Crystal	Space group	System	observed	Theory	Remark	Result
hcp Cr	P6_3/mmc, No. 194	-	-	WC	-	density of electronic states g(E) within roughly 0.2 eV on either side of the Fermi level 1.551 states/eV per atom; Fermi-surface average of vF 3.230 10⁵ m/s
Ta2Ba4O9	P6_3/m, No. 176	-1.2% biaxial strain parallel to (0001)	unstrained Ta2Ba4O9 (P63/m): volume = 17.83 Å³/atom (diffraction)	DFT-r2SCAN	-	average volume per atom 17.5 Å^3/atom
TaSe2	R-3m, No. 166	-	density = 8.593 g/cm³ (CdCl2 type, powder, X-ray density), a = 3.428, c = 19.1 Å (3R, phase reported at Ta excess x 0.03-0.25)	PBE+D3(BJ)	-	mass per unit volume 8.735 g/cc; mean nearest-neighbor separation 2.596 angstrom; length of lattice vector a 3.431 angstrom; c 18.95 angstrom; mean Se-site bond distance (CN = 3) 2.596 angstrom
ZnCd3Te4	Cm, No. 8	+3% biaxial strain parallel to (001)	-	DFT-PBEsol	-	average volume per atom 33.4 Å^3/atom
YBi2O4Cl	P4/mmm	+0.75% uniaxial strain along [001]	-	revTPSS	-	CBM effective mass 0.25 m₀
ScBiO3	P4mm, No. 99	-	-	DFT-HSE06	-	calculated energy gap 2.27 eV
Cu4AgRh	Cm, No. 8	-	-	PET-OMat-S (machine-learned potential)	without LO-TO splitting	highest-frequency Γ mode without LO–TO splitting 232 1/cm
BiFeSrBaO6	F-43m, No. 216	-	-	LAK	not the ground state	net magnetic moment μ 0.33 Bohr magnetons per atom
Ta3CN2	Amm2, No. 38	+0.5% biaxial strain parallel to (010)	-	DFT-PBE	-	strain-induced change in total energy 1.091 meV atom⁻¹; mean in-plane normal stress in the tension-positive convention 2.946 GPa
NbN	P6_3mc, No. 186	-	NbN (phase not stated): formation enthalpy = -59 kcal/mol (298 K)	DFT (LDA)	doubtful: it includes the strain energy of another functional's geometry	formation enthalpy -1.28 eV atom⁻¹
PbFCl-type CaHBr	-	+2% biaxial strain parallel to (001)	-	revPBE+D3(BJ)	-	strain-induced change in total energy 2.519 meV atom⁻¹; mean in-plane normal stress in the tension-positive convention 1.115 GPa
WMoS4	P-6m2, No. 187	-	-	GFN1-xTB (tight binding)	doubtful: it relaxed to a cell whose proportions differ from the given one's by over 8%	average volume per atom 17.3 Å^3/atom
half-Heusler SnMnAu	-	-	saturation moment per atom = 1.267 μB (saturation magnetisation)	DFT-PBEsol	-	net magnetic moment μ 1.37 Bohr magnetons per atom
Al6GaN7	R3m, No. 160	-1% biaxial strain parallel to (0001)	-	DFT-PBEsol	-	lattice strain Δd/d0 of the (0001) planes 0.386 %
AgMn3N	P-4m2, No. 115	(001) in-plane biaxial strain of -1.5%, no out-of-plane cell relaxation	-	DFT-PBE	-	net magnetic moment μ 0.00 Bohr magnetons per atom
Al3Co3TaTi	Pmm2, No. 25	pressurized to 1.5 GPa	-	DFT-PBEsol	-	average volume per atom 13.1 Å^3/atom